Benchmark for C36H22Br3N10 (P-1)

Volume. Calculations give 11.85 Å³/atom with r2SCAN+D3(BJ), 12.54 Å³/atom with MACE-MPA-0+D3(BJ) (machine-learned potential) and 11.97 Å³/atom with HSE06+D3(BJ). Measurements give 12.88 Å³/atom (293 K, diffraction).